DFT results

rubidium copper manganese telluride RbCuMnTe2 (I-4m2, no. 119) by MACE-MPA-0 (machine-learned potential) (remark: without LO-TO splitting) → highest Γ-point phonon frequency 178 cm^-1
TlHBr2 (I4/mcm, no. 140) by LDA → heat of formation -0.78 eV atom⁻¹
NaAs4N3O6 (P6/mmm, no. 191) by rev-vdW-DF2 (remark: without LO-TO splitting) → highest Γ-point phonon frequency 2122 cm^-1
yttrium arsenide Y3As2 (R-3m, no. 166) by MACE-MPA-0 (machine-learned potential) → lowest q = 0 optical phonon frequency ν_opt (minus sign if imaginary) 75.36 cm^-1
Sb3S4 (P63/m, no. 176) by PET-OMAD-S (machine-learned potential) (remark: without LO-TO splitting) → highest Γ-point phonon frequency 295 cm^-1
CoReO4 (Cmmm) by r²SCAN → length of lattice vector a 6.279 angstrom, b lattice parameter 6.558 angstrom, c 2.841 angstrom, mass density 8.776 g/cm3, average nearest-neighbour interatomic distance 1.884 angstrom; vs experiment: a = 6.516, b = 6.742, c = 2.892 Å (on the paper's own axes)
yttrium lanthanum indium oxide Y4LaIn3O12 (P-1, no. 2) by MACE-MPA-0 (machine-learned potential) → bulk modulus 132 GPa
zirconium molybdate (P-3m1, no. 164) by GLLB-SC → mh* (harmonic average over directions) 4.627 mₑ